DFT results

2H-WS2 (space group P63/mmc), sheet, 3 layers by vdW-DF2 => ionization potential 5.63 eV [expt.: WS2 (R3m): ionisation energy 5.74 eV (film, 1 layer)]
(100) GeSi₅ surface (space group Imm2, orthorhombic), 7.8 Å film, hydrogen-capped by GGA-PBE => ionization potential 4.58 eV
(100) Cs₂S₃ surface (space group Cmc2₁, orthorhombic), 7.6 Å film by GGA-PBEsol => ionization potential 4.28 eV
(010) ordered HgS₀.₅Se₀.₂₅Te₀.₂₅ surface (space group Cm, monoclinic), 6.5 Å film by GGA-PBEsol => ionization potential 5.31 eV
SnSiO4 (space group I-4), (100) surface, 8.0 Å film by HSE06 hybrid DFT => ionization potential 9.68 eV
(010) ordered Zr₀.₅Ti₀.₅O₂ surface (space group P2₁/m, monoclinic), 5.8 Å film by PBE+U => ionization potential 7.36 eV
(110) cubic K₃Sb surface, 11.9 Å film by GGA-PBE => ionization potential 2.66 eV [expt.: K3Sb (phase not stated): ionisation energy 2.6 eV (film, effective photoemission threshold of photocathode)]
AlAs, (110)-oriented slab, about 14 Å thick by GGA-PBEsol => ionization potential 5.34 eV
(110) 3C-SiC surface, 9.2 Å film, hydrogen-capped by PBEsol+D3 => ionization potential 5.08 eV
(100) Si₃GeSn₂ surface (space group Imm2, orthorhombic), 4.1 Å film, hydrogen-capped by GGA-PBE => ionization potential 4.84 eV
(112̄0) GaBP₂ surface (space group P3m1, trigonal), 7.0 Å film by RPBE => ionization potential 5.08 eV
LiAgF4 (space group P21/c), (001) surface, 12.1 Å film by GGA-PBEsol => ionization potential 8.40 eV
rutile (TiO₂), (001) face, 5.9 Å film by GGA-PBE => ionization potential 6.89 eV [expt.: ionisation energy 7.36 eV (single crystal, (001) face, photoelectron spectroscopy)]
(110) B2 RbBr surface, 17.3 Å film by GGA-PBE => ionization potential 4.99 eV
ordered CdI₀.₂₅Br₁.₂₅Cl₀.₅, ultrathin sheet by PBE0@PBE (remark: doubtful) => ionization potential 7.94 eV
(100) Ba₂CaB₂O₆ surface (space group C2/m, monoclinic), 4.2 Å film by GGA-PBEsol => ionization potential 3.70 eV
C, O substituting for C in a sheet, 1 in 32 by r2SCAN meta-GGA => ionization potential 4.05 eV
Sb2SeTe2 (space group R3m), sheet, 3 layers by PBE+D3(BJ) (remark: doubtful) => ionization potential 4.23 eV
(001) tetragonal BaO₂ surface, 6.9 Å film by DFT-LDA => ionization potential 4.73 eV
ordered Na₀.₅Li₀.₅NbBr₆ (space group Pc, monoclinic), ultrathin sheet, 1 layer by GGA-PBE => ionization potential 6.69 eV
BiSbSTe2 (space group R3m), sheet, 2 layers by r²SCAN+rVV10 (remark: doubtful) => ionization potential 5.26 eV
(112̄0) InGaNSb surface (space group P3m1, trigonal), 3.9 Å film by GGA-PBEsol => ionization potential 4.96 eV
(100) InGa₂Sb₃ surface (space group I4̄m2, tetragonal), 6.6 Å film by DFT-LDA => ionization potential 4.65 eV
Al2AsSb (space group R3m), (11-20) surface, 8.4 Å film by r²SCAN+rVV10 => ionization potential 5.34 eV